{"formula": "GaAl2PAs2", "sg": "Cm", "case": "neutral Cu interstitial, 36-atom cell, from the pure elements", "xc": "r2SCAN+D4", "remark": "doubtful: it includes the strain energy of another functional's geometry", "defect formation energy [eV]": 2.2}
{"formula": "ScSb3Se2Te4", "sg": "#8", "case": "neutral Te-on-Sb antisite (Te_{Sb}) (site 2 of 3), 30-atom simulation cell", "xc": "r²SCAN", "remark": "doubtful: the moment doesn't fit the electron count, so bands are partly filled on this k-mesh", "total spin moment per cell [μ_B]": 0.778, "maximum local spin moment [μ_B]": 0.128}
{"formula": "PdPt3", "sg": "Pm-3m", "case": "(111) surface, 11.4 Å film", "xc": "LDA", "workfunction [eV]": 5.9}
{"formula": "TiTaCN", "sg": "R3m", "xc": "r²SCAN", "near-Fermi-level density of states (DOS, window half-width ≈ 0.4 eV) [states/eV per atom]": 0.323}
{"formula": "norsethite MgBaC2O6", "sg": "#166", "case": "(11-20) surface, 7.5 Å thick", "xc": "PBE0@PBE", "calculated electronic band gap [eV]": 6.5}
{"formula": "BaLiTeF", "sg": "P4/nmm", "xc": "PBE0@PBE", "calculated Eg^dir [eV]": 4.057}
{"formula": "GaAl7Te4Se4", "case": "nanosheet", "xc": "PBEsol", "calculated electronic band gap [eV]": 1.4}
{"formula": "ZnCo2S4", "sg": "Fd-3m", "case": "neutral S-on-Co antisite, 28-atom cell, from the pure elements", "xc": "PBEsol", "remark": "doubtful: it includes the strain energy of another functional's geometry", "defect formation energy [eV]": 2.7}
{"formula": "hexagonal close-packed Zr", "case": "(10-11) surface, 12.1 Å thick", "xc": "PBEsol", "workfunction [eV]": 3.9, "experiment": "Zr (P63/mmc): work function 4.05 eV (photoelectric measurement)"}
{"formula": "YN", "case": "(001) thin film, ~12 Å thick", "xc": "LDA", "ionisation energy [eV]": 3.5}
{"formula": "W2SSe3", "sg": "#12", "xc": "r2SCAN+D3(BJ)", "remark": "doubtful", "me* [m_e]": 0.51}
{"formula": "Al2Ga2InSb5", "sg": "#160", "case": "(11-20) surface, 8.8 Å thick", "xc": "r²SCAN", "surface formation energy [J m⁻²]": 0.5}
{"formula": "AlGa3N2P2", "sg": "#156", "case": "C dopant on a N site (C_{N}) (next to 3 Al and 1 Ga), sublattice concentration 1/8", "xc": "PBEsol", "lattice constant a [Å]": 3.457, "unit-cell parameter c [Å]": 11.79, "mean distance between the dopant and its 4 nearest neighbours [Å]": 2.012, "per-atom volume change ΔV/V0 [%]": -0.169}
{"formula": "RuCuAl4", "sg": "P4/mmm", "case": "(101) surface, 6.7 Å film", "xc": "PBEsol", "workfunction [eV]": 4.3}
{"formula": "PtNiTe2", "sg": "P-3m1", "xc": "PBEsol", "near-Fermi-level density of states (DOS, window half-width ≈ 0.4 eV) [states/eV per atom]": 0.657}
{"formula": "V2ZnAl", "sg": "P4/mmm", "case": "(110) surface, 9.1 Å film", "xc": "PBE", "remark": "doubtful: it includes the strain energy of another functional's geometry", "surface formation energy [J m⁻²]": 1.8}
{"formula": "Al3P2As", "sg": "#119", "case": "(100) surface, 3.9 Å thick", "xc": "PBEsol", "conduction band minimum below the vacuum level [eV]": 3.8}
{"formula": "HfZrO4", "case": "(010) film, about 10 Å thick (on the ordered crystal's own axes), with Se for the outermost O", "xc": "r²SCAN", "calculated Eg^dir [eV]": 2.516}
{"formula": "TaS2", "case": "neutral S-on-Ta antisite (S_{Ta}) in a sheet, 36-atom simulation cell", "xc": "PBEsol", "z_max − z_min of the atomic positions [Å]": 3.358, "avg. 1NN radial relaxation around the defect (+ outward, − inward) [Å]": 0.105, "maximum displacement of a host atom from its unrelaxed position [Å]": 0.239}
{"formula": "tr6-CaSi2", "case": "Ga dopant on a Si site (Ga_{Si}) (site 1 of 2), sublattice concentration 1/16", "xc": "LDA", "near-Fermi-level density of states (DOS, window half-width ≈ 0.4 eV) [states/eV per atom]": 0.178}
{"formula": "wurtzite ZnO", "sg": "P63mc", "xc": "PBE", "lattice constant a [Å]": 3.280, "unit-cell parameter c [Å]": 5.294, "density [g cm⁻³]": 5.477, "average nearest-neighbor distance [Å]": 1.999, "closest atom–atom distance [Å]": 1.999, "experiment": "a = 3.249 Å, density 5606 kg/m³ (hexagonal, 293 K)"}
{"formula": "TiGe2O6", "sg": "#5", "case": "(001) surface, 17.3 Å thick", "xc": "LAK", "ionisation energy [eV]": 8.8}
{"formula": "InRbS2", "sg": "#122", "case": "(110) surface, 5.2 Å thick", "xc": "vdW-DF-C09", "remark": "doubtful: it includes the strain energy of another functional's geometry", "surface formation energy [J m⁻²]": 0.3}
{"formula": "Al2TeSe", "case": "nanosheet", "xc": "PBEsol", "ionisation energy [eV]": 5.6}